compound; space group; functional; remark; result; experiment
cubic silver oxide; Pn3̄m; DFT (r2SCAN); -; E_f -0.15 eV atom⁻¹; formation enthalpy = -30.56 kJ/mol (298 K)
tetragonal barium magnesium phosphide Ba₇Mg₂₆P₇; P4/mmm; DFT-PBEsol; -; E_f -0.29 eV atom⁻¹; -
orthorhombic DySBr; Pmmn; r²SCAN+D4; 4f moments left out; magnetic moment 0.00 μ_B/atom; -
tetragonal cesium rhodium germanide CsRhGe; P4/nmm; DFT (r2SCAN); -; room-temperature resistivity 70.3 micro-ohm cm; -
orthorhombic barium vanadium nitride BaVN₂; Cmce; DFT (r2SCAN); -; "ρ 5.43 g cm⁻³; E_compound − E_competing phases 25 meV/atom; cohesive energy (E_coh) 5.36 eV atom⁻¹"; -
Rb2Mg2W3O12; P213; DFT (r2SCAN); -; volume 16.7 Å^3/atom; volume = 16.42 Å³/atom (296 K, diffraction)
orthorhombic rubidium phosphide Rb₂P₃; Fmmm; r²SCAN+rVV10 with independent particles and r²SCAN+rVV10's gap; -; "electronic contribution to the relative permittivity at the independent-particle level 6.52; difference in optical absorption threshold between polarizations 0.29 eV"; -
Ba3P6O6N8; P-3; HSE06, of the electrons alone, at long wavelengths; -; "n_max − n_min 0.055; refraction index 1.856"; -
beta-tin selenide; -; vdW-DF-cx; -; "ρ 6.35 g cm⁻³; E_compound − E_competing phases 7 meV/atom"; SnSe (Pnma): density = 6.18 g/cm³ (theoretical (fully dense) density)
trigonal Al₅AsO₉; P3̄; hybrid DFT (HSE06); -; calculated smallest valence-to-conduction band separation at the same k-point 6.02 eV; -
cubic perovskite potassium zinc fluoride; -; HSE06+D3; -; calculated bandgap energy 6.38 eV; -
monoclinic magnesium chlorite; P2₁/c; r²SCAN+rVV10; -; "ρ 2.75 g cm⁻³; E_compound − E_competing phases 215 meV/atom; cohesive energy (E_coh) 3.04 eV atom⁻¹"; -
GeSiH; P-3m1; r²SCAN+rVV10; -; magnetic moment 0.00 μ_B/atom; -
monoclinic lithium manganese zirconium bromide Li₄MnZr₂Br₁₂; C2/m; a learned potential, Reuss's bound at 300 K, on a structure that the potential relaxed and DFT didn't; -; KR (300 K, MLIP) 14.4 GPa; -
rhombohedral NaTi₂(AsO₄)₃; R3̄c; DFT (r2SCAN); -; E_f -2.09 eV atom⁻¹; -
cubic strontium fluoride; Fm3̄m; DFT (r2SCAN); -; ε(0) 6.6; static permittivity = 6.48
Li11Ge2Si2; C2/m; DFT (r2SCAN); -; E_f -0.31 eV atom⁻¹; -
LiTlMoO4; R3; DFT (r2SCAN); -; volume 18.2 Å^3/atom; -
1T'''-MoS2; P31m; derived from perturbation theory for the dielectric response (r²SCAN); -; "maximum principal refractive index n_max 4.46; ⟨Z*⟩(Mo) 2.22 e"; -
La2FeN3; Immm; DFT (r2SCAN); -; "electron effective mass for density of states calculations 1.46 m0; m*e along the lightest axis 0.25 m0; electron effective mass in the heaviest direction 2.64 m0; energy of the next band above the CBM at the same k-point, relative to the CBM 0.37 eV; m*_DOS,h 3.42 m0; smallest principal effective mass of holes 0.88 m0"; -
Sb2O2(SO4); C2; the Bethe-Salpeter equation (on r²SCAN's bands); -; "lowest singlet exciton binding energy from the Bethe–Salpeter equation 0.883 eV; energy separation from S1 to the first bright excitonic state 0.000 meV; energy of the first non-dark singlet exciton relative to the lowest singlet 0.000 meV; total oscillator strength of the lowest bright exciton 5.76 per nm³; f_osc (first bright exciton, optimal polarization) 17.3 per nm³; exciton singlet–triplet splitting 793.3 meV"; -
tetragonal Cu₂SbSe₄; I4̄2m; DFT-PBEsol; -; "ρ 5.80 g cm⁻³; electronic density of states at the Fermi level N(EF) 0.60 per eV per atom"; -
CaCu3Ga2; Cmmm; DFT-PBEsol; -; magnetic moment 0.00 μ_B/atom; -
rhombohedral tin ruthenium molybdenum oxide Sn₃RuMoO₄; R3m; DFT-PBE; -; magnetic moment 0.00 μ_B/atom; -